First-principles data

r²SCAN gives CuIn2Pt9 in P4/mmm a bulk modulus of 227 GPa.
r²SCAN predicts that BaIr2GaP in I4mm has a bulk modulus of 80 GPa.
Experiment gives TmPO4 (I41/amd) a bulk modulus of 144 GPa (zircon, 300 K, high-pressure XRD). r²SCAN gives xenotime thulium(III) phosphate a bulk modulus of 164 GPa.
r²SCAN predicts that IrNi2Pt in P4/mmm has a bulk modulus of 255 GPa.
r²SCAN gives AuPZr2 in R-3m a bulk modulus of 130 GPa.
r²SCAN predicts that CoGaMnTa in F-43m has a bulk modulus of 233 GPa.
r²SCAN gives Ca2Ge3InPt4 in P-4m2 a bulk modulus of 113 GPa.
r²SCAN gives CP2V6 in C2/m a bulk modulus of 224 GPa.
r²SCAN predicts that BCu2S3 in Cc has a bulk modulus of 106 GPa.
r2SCAN+U gives β-sodium titanium(III) diphosphate a bulk modulus of 67 GPa.
r²SCAN predicts that IrMg2Rh in Fm-3m has a bulk modulus of 143 GPa.
r²SCAN predicts that Au2BiPd in Pmmn has a bulk modulus of 109 GPa.